PBEsol run on cubic NiPtFe6 [Fm-3m], +0.75% biaxial strain parallel to (110) finished: calculated energy band gap = 0.00 eV
HSE06 run on tetragonal Al3Cu8CoTi4 [P4/mmm], +1.6% biaxial strain parallel to (001) finished: calculated energy band gap = 0.00 eV
HSE06 run on monoclinic Sn3ZnPb2S6 [C2/m] finished: calculated energy band gap = 0.73 eV
LDA run on rhombohedral Ga3Se2 [R-3m] finished: calculated energy band gap = 0.00 eV
vdW-DF2 run on BeSnPSb [Cc] (remark: doubtful: the gap is so narrow that the bands may be crossed or inverted) finished: calculated energy band gap = 0.08 eV
r2SCAN run on cubic LAO [Pm-3m], +2% biaxial strain parallel to (001) finished: calculated energy band gap = 3.63 eV; vs experimental value: unstrained LaAlO3 (perovskite, R-3c): band gap 5.6 eV
r2SCAN run on tetragonal Pb4HgS3Se2 [I4/mmm] finished: calculated energy band gap = 0.56 eV
N12-SX run on triclinic KSeO4 [P-1] finished: calculated energy band gap = 5.50 eV
GW (G0W0 from r²SCAN) run on rhombohedral PbTiSr2O6 [R3], using the Sr2ZrPbO6 cell parameters finished: calculated energy band gap = 2.61 eV
HSE06 run on monoclinic VMgF5 [C2/c] finished: calculated energy band gap = 3.48 eV
HSE06 run on hexagonal Cu2Pt3Ba [P6/mmm], +1.2% [0001] uniaxial strain finished: calculated energy band gap = 0.00 eV
HSE06 run on LaYSn2Sb2O12 [P31m], +2.25% biaxial strain in the (0001) plane, other dimensions held finished: calculated energy band gap = 3.27 eV
r²SCANh run on rhombohedral HfZrO4 [R-3m] finished: calculated energy band gap = 4.87 eV
HSE06 run on CaF2-type platinum dialuminide, -1% [111] uniaxial strain finished: calculated energy band gap = 0.00 eV; vs experimental value: unstrained PtAl2 (Fm-3m): band gap 0 eV (a metal, no gap)
HSE06 run on double perovskite MoMgBa2O6 finished: calculated energy band gap = 3.49 eV; vs experimental value: band gap 2.7 eV (powder, diffuse reflectance)
PBEsol+D3(BJ)+SOC run on monoclinic arsenic pentachloride [C2/m], at p = 0.5 GPa finished: calculated energy band gap = 1.12 eV
AM05 run on orthorhombic YBO2Se [Cmc2_1] finished: calculated energy band gap = 2.34 eV; vs experimental value: band gap 3.45 eV (optical)
PBEsol run on tetragonal Sc2SrS4 [I422], using the SrAl2S4 cell parameters finished: calculated energy band gap = 1.15 eV
r2SCAN run on Ag8Li [P-3m1], on the lattice of Ag8Cu finished: calculated energy band gap = 0.00 eV
r2SCAN run on orthorhombic HgAg2SiS4 [Pmn2_1], -1.5% biaxial strain parallel to (001) finished: calculated energy band gap = 0.93 eV
HSE06+D3 run on C9H6AuClN3PS3 [P-1], at 6 GPa finished: calculated energy band gap = 3.52 eV
rVV10 run on La4Al3In [C2/m] finished: calculated energy band gap = 0.00 eV
HSE06 run on SrBi2O6 [P-31m], +1% uniaxial strain along [11-20] finished: calculated energy band gap = 2.65 eV; vs experimental value: unstrained SrBi2O6 (P-31m): optical gap 2.0 eV (diffuse reflectance)
HSE03 run on HfTa3SiC2 [Cmcm] finished: calculated energy band gap = 0.00 eV